[PBEsol] BaFe₂Se₃ in No. 62 (remark: not the ground state): volume per atom = 22.7 A^3/atom [observed: volume 25.21 Å³/atom (300 K, diffraction)]
[PBEsol] ordered NbAs₀.₂₅P₀.₇₅ in No. 9, P-site Se (site 2 of 3), sublattice concentration 1/12: calculated HOMO-LUMO gap = 0.000 eV
[BLYP] Pt₆SiGe₂ in No. 174 (remark: doubtful: it includes the strain energy of another functional's geometry): ΔH_mix relative to Pt₂Ge (P6̄2m) and Pt₂Si (P6̄2m) = -1.395 meV atom⁻¹
[PBEsol] AuCu3-type MgPd₃, neutral Pd antisite on the Mg site, supercell of 32 atoms (remark: doubtful): electronic DOS in a window of about ±0.4 eV centered on the Fermi energy = 0.858 states/eV per atom
[LDA] WRuO₄ in No. 65 (remark: doubtful: it includes the strain energy of another functional's geometry): enthalpy of formation = -1.90 eV atom⁻¹
[PBE+D3(BJ)] HfZr₂TaS₈ in No. 3: volume per atom = 20.8 A^3/atom
[PET-OMat-S (machine-learned potential)] Si6Ge3CSn2 in Cm (remark: doubtful: the cell and its end members may not have kept one structure): ΔH_mix relative to Si₃Ge₂Sn (Cm) and Si₃C₂Sn (Cm) = 47.73 meV atom⁻¹
[HSE06@PBE] GeSnSi₄N₈ in No. 6: calculated bandgap energy = 4.06 eV
[HSE06@PBE] CdPbSSe in R3m, (11-20) surface, 4.1 Å film: valence band maximum below the vacuum level = 5.62 eV
[MACE-MPA-0 (machine-learned potential)] SrZn2AsSb in P3m1, (11-20) surface, 4.3 Å film: surface energy per unit area = 0.46 J/m2
[PBE] zinc-blende ZnSe in No. 216 (remark: doubtful: it includes the strain energy of another functional's geometry): enthalpy of formation = -0.66 eV atom⁻¹ [observed: formation enthalpy -163 kJ/mol (298 K)]
[SevenNet-0 (machine-learned potential)] W₂Cr₅ in No. 12: enthalpy of formation = -0.05 eV atom⁻¹
[optB88-vdW] MoSSe in No. 44, atomically thin sheet, 2 layers thick: calculated lowest direct band-gap energy E_dir = 1.498 eV
[PBEsol] Ga4AlP4Sb in Cm: hole effective mass (harmonic mean over directions) = 0.290 m_e
[PBE] NiAs (nickel monoarsenide), slab cut parallel to the (112̄0) plane, thickness ~7 Å, Co replacing the outermost Ni atoms: work function Φ = 4.95 eV
[PBEsol] LuFeGaO₄ in No. 160, neutral interstitial H, supercell of 28 atoms: net magnetic moment of the simulation cell (spin only) = 15.18 Bohr magnetons, max. atomic spin moment ms = 3.670 Bohr magnetons